Experiment gives As4 Ga1 In3 (alloy, F-43m) a band gap of 0.57 eV (13 K, photoluminescence). As4 Ga1 In3 [P$\bar{4}$m2] was studied in hybrid DFT (HSE06), where its calculated VBM–CBM gap equals 0.51 eV.
Within hybrid DFT (HSE06), Cu3 S3 Ta1 Te1 [R3m] is found to have a calculated VBM–CBM gap of 2.51 eV.